Simulation summary

Ag$_{3}$InO$_{2}$ [R$\bar{3}$m, rhombohedral] by SevenNet-0 (machine-learned potential) => shear modulus (Hill average) 4.43 GPa, Young's modulus (Hill average) 12.95 GPa, elastic constant C11 60.77 GPa, elastic constant C12 44.77 GPa, elastic constant C13 54.41 GPa, elastic constant C33 94.49 GPa
Ga$_{2}$Al$_{2}$SiO$_{8}$ [C2/m, monoclinic] by SevenNet-0 (machine-learned potential) => shear modulus (Hill average) 90.32 GPa, Young's modulus (Hill average) 230.4 GPa, Poisson's ratio (Hill average) 0.276, longitudinal speed of sound in a polycrystal 8.168 km/s, transverse speed of sound in a polycrystal 4.546 km/s, elastic Debye temperature 694.6 K
ordered GaP$_{0.8}$As$_{0.2}$ [I$\bar{4}$m2, tetragonal] by GFN1-xTB (tight binding) => shear modulus (Hill average) 37.44 GPa, Young's modulus (Hill average) 94.60 GPa, elastic constant C11 123.0 GPa, elastic constant C12 28.05 GPa, elastic constant C13 49.01 GPa, elastic constant C33 101.5 GPa
Ga$_{3}$PAsSb [Imm2, orthorhombic] by r2SCAN+D3(BJ) => shear modulus (Hill average) 38.62 GPa, Young's modulus (Hill average) 98.09 GPa, Poisson's ratio (Hill average) 0.270, Vickers hardness (empirical estimate) 5.832 GPa, longitudinal speed of sound in a polycrystal 4.873 km/s
scheelite-type PbWO4 [I41/a] by PBEsol => shear modulus (Hill average) 25.51 GPa, Young's modulus (Hill average) 68.70 GPa, elastic constant C11 114.2 GPa, elastic constant C12 71.45 GPa, elastic constant C13 53.23 GPa
Bi$_{2}$Sn$_{2}$Se$_{5}$ [Cm, monoclinic] by PET-OMat-S (machine-learned potential) => shear modulus (Hill average) 15.98 GPa, Young's modulus (Hill average) 40.83 GPa, Poisson's ratio (Hill average) 0.277, longitudinal speed of sound in a polycrystal 2.858 km/s, transverse speed of sound in a polycrystal 1.587 km/s, elastic Debye temperature 168.4 K
CrWTaC [P$\bar{3}$m1, trigonal] by PET-OMat-S (machine-learned potential) => shear modulus (Hill average) 69.50 GPa, Young's modulus (Hill average) 186.4 GPa, elastic constant C11 377.3 GPa, elastic constant C12 173.0 GPa, elastic constant C13 110.8 GPa, elastic constant C33 261.9 GPa
cryolite-type LuNa$_{3}$F$_{6}$ [P2$_{1}$/c, monoclinic] by PET-MAD-S 1.6 (machine-learned potential) => shear modulus (Hill average) 21.83 GPa, Young's modulus (Hill average) 56.33 GPa, Poisson's ratio (Hill average) 0.290, longitudinal speed of sound in a polycrystal 4.096 km/s, transverse speed of sound in a polycrystal 2.228 km/s, elastic Debye temperature 310.7 K
Ru3NiRh2Al6 [Cmmm] by PET-OMat-S (machine-learned potential) => shear modulus (Hill average) 101.0 GPa, Young's modulus (Hill average) 256.2 GPa, Poisson's ratio (Hill average) 0.268, longitudinal speed of sound in a polycrystal 6.491 km/s, transverse speed of sound in a polycrystal 3.653 km/s, elastic Debye temperature 510.2 K
AlGaNP [Pmm2, orthorhombic] by PBE => shear modulus (Hill average) 65.16 GPa, Young's modulus (Hill average) 163.9 GPa
TlLiF$_{4}$ [R$\bar{3}$m, rhombohedral] by SevenNet-0 (machine-learned potential) => shear modulus (Hill average) 13.80 GPa, Young's modulus (Hill average) 38.39 GPa, elastic constant C11 98.88 GPa, elastic constant C12 61.38 GPa, elastic constant C13 37.75 GPa, elastic constant C33 73.26 GPa
RbMg4ScAs4 [P2/m] by PET-OMat-S (machine-learned potential) => shear modulus (Hill average) 30.94 GPa, Young's modulus (Hill average) 76.16 GPa
Y2TaNbO8 [C2] by SevenNet-l3i5 (machine-learned potential) => shear modulus (Hill average) 59.59 GPa, Young's modulus (Hill average) 156.3 GPa, Poisson's ratio (Hill average) 0.312, longitudinal speed of sound in a polycrystal 5.876 km/s, transverse speed of sound in a polycrystal 3.074 km/s, elastic Debye temperature 438.6 K
Cu$_{4}$ZrLu$_{2}$Ca [R$\bar{3}$m, rhombohedral] by MACE-MPA-0 (machine-learned potential) => shear modulus (Hill average) 33.71 GPa, Young's modulus (Hill average) 86.65 GPa, elastic constant C11 126.7 GPa, elastic constant C12 51.69 GPa, elastic constant C13 41.96 GPa, elastic constant C33 91.30 GPa
HSe [P4$_{1}$2$_{1}$2, tetragonal] by SevenNet-l3i5+D3(BJ) (machine-learned potential) => shear modulus (Hill average) 10.14 GPa, Young's modulus (Hill average) 26.50 GPa, elastic constant C11 43.81 GPa, elastic constant C12 16.49 GPa, elastic constant C13 16.01 GPa, elastic constant C33 26.87 GPa
A15 trivanadium silicide by SevenNet-l3i5 (machine-learned potential) => shear modulus (Hill average) 53.40 GPa, Young's modulus (Hill average) 145.7 GPa, elastic constant C11 249.0 GPa, elastic constant C12 143.2 GPa, elastic constant C44 53.72 GPa, Poisson's ratio (Hill average) 0.364 [lab value: Young's modulus = 213 GPa (ultrasonic), C11 = 287.3 GPa (A15, single crystal, 298 K), C12 = 151 GPa (single crystal, 77 K, ultrasonic), C44 = 77.1 GPa (single crystal, 77 K, ultrasonic), Poisson's ratio = 0.298]
Al$_{6}$P$_{5}$As [Cm, monoclinic] by GFN1-xTB (tight binding) => shear modulus (Hill average) 36.60 GPa, Young's modulus (Hill average) 93.40 GPa, Poisson's ratio (Hill average) 0.276, Vickers hardness (empirical estimate) 5.527 GPa, longitudinal speed of sound in a polycrystal 6.842 km/s, transverse speed of sound in a polycrystal 3.807 km/s
Ga4B3P7 [Cm] by PET-OMAD-S (machine-learned potential) => shear modulus (Hill average) 71.50 GPa, Young's modulus (Hill average) 175.0 GPa, Poisson's ratio (Hill average) 0.224, Vickers hardness (empirical estimate) 10.80 GPa, longitudinal speed of sound in a polycrystal 7.150 km/s, transverse speed of sound in a polycrystal 4.265 km/s
PbSnS2 [R-3m] by PBEsol => shear modulus (Hill average) 33.62 GPa, Young's modulus (Hill average) 85.01 GPa, elastic constant C11 102.5 GPa, elastic constant C12 30.43 GPa, elastic constant C13 47.02 GPa, elastic constant C33 87.35 GPa
Pt$_{3}$PdSe$_{3}$Te [Pm, monoclinic] by MACE-MPA-0 (machine-learned potential) => shear modulus (Hill average) 18.70 GPa, Young's modulus (Hill average) 52.32 GPa
InNbC2 [P3m1], P3m1 order with 38% unlike pairs by MACE-MPA-0 (machine-learned potential) => shear modulus (Hill average) 38.48 GPa, Young's modulus (Hill average) 104.6 GPa, highest zone-centre vibration of the computed cell 591.9 cm⁻¹, energy relative to the P63mc order 22.39 meV/atom
ordered Cd$_{0.5}$Zn$_{0.5}$Cl$_{2}$ [C2/m, monoclinic] by PBE+D3(BJ) => shear modulus (Hill average) 10.72 GPa, Young's modulus (Hill average) 27.72 GPa
rutile FeF2 [P42/mnm] by PBEsol => shear modulus (Hill average) 28.90 GPa, Young's modulus (Hill average) 79.83 GPa, largest spin moment on one atom 3.487 μB, Poisson's ratio (Hill average) 0.381, longitudinal speed of sound in a polycrystal 5.889 km/s [lab value: ordered moment = 3.93 μB (rutile, single crystal, for Fe, high-energy nonresonant magnetic x-ray diffraction)]
Pt$_{2}$Th [Fd$\bar{3}$m, cubic], lattice fixed to that of ThIr$_{2}$ by PBEsol (remark: doubtful: differences from other cells or methods may come from unequal k-meshes, smearings or other settings) => shear modulus (Hill average) 92.73 GPa, Young's modulus (Hill average) 246.4 GPa, elastic constant C11 337.8 GPa, elastic constant C12 190.0 GPa, elastic constant C44 107.9 GPa
ZnCd$_{2}$MgS$_{4}$ [R3m, rhombohedral] by SevenNet-0 (machine-learned potential) => shear modulus (Hill average) 19.40 GPa, Young's modulus (Hill average) 52.17 GPa, elastic constant C11 86.31 GPa, elastic constant C12 41.40 GPa, elastic constant C13 37.75 GPa, elastic constant C33 98.26 GPa
Pb$_{3}$S$_{2}$Se [I4/mmm, tetragonal] by PBEsol => shear modulus (Hill average) 31.62 GPa, Young's modulus (Hill average) 80.15 GPa, elastic constant C11 98.11 GPa, elastic constant C12 59.96 GPa, elastic constant C13 14.21 GPa
palladinite (palladium monoxide) by PBEsol => shear modulus (Hill average) 36.25 GPa, Young's modulus (Hill average) 102.0 GPa, elastic constant C11 239.4 GPa, elastic constant C12 109.6 GPa, elastic constant C13 172.7 GPa, elastic constant C33 349.3 GPa
InAlPBi [Pm, monoclinic] by LDA (remark: doubtful) => shear modulus (Hill average) 24.36 GPa, Young's modulus (Hill average) 63.85 GPa, Poisson's ratio (Hill average) 0.310, longitudinal speed of sound in a polycrystal 3.929 km/s, transverse speed of sound in a polycrystal 2.060 km/s, elastic Debye temperature 227.0 K
ZrTeO4 [Cmmm] by MACE-MPA-0+D3(BJ) (machine-learned potential) => shear modulus (Hill average) 56.78 GPa, Young's modulus (Hill average) 153.5 GPa
Ti$_{2}$Hf$_{2}$C$_{3}$N [R3m, rhombohedral] by PET-OMAD-S (machine-learned potential) => shear modulus (Hill average) 175.2 GPa, Young's modulus (Hill average) 422.2 GPa, elastic constant C11 466.7 GPa, elastic constant C12 119.9 GPa, elastic constant C13 131.9 GPa, elastic constant C33 444.0 GPa
Al$_{3}$Cu$_{2}$Ru$_{5}$ [P2/m, monoclinic] by PET-OMat-S (machine-learned potential) => shear modulus (Hill average) 82.17 GPa, Young's modulus (Hill average) 216.7 GPa
SnGe [F-43m] by GFN1-xTB (tight binding) => shear modulus (Hill average) 22.94 GPa, Young's modulus (Hill average) 61.57 GPa, elastic constant C11 86.48 GPa, elastic constant C12 54.32 GPa, elastic constant C44 29.09 GPa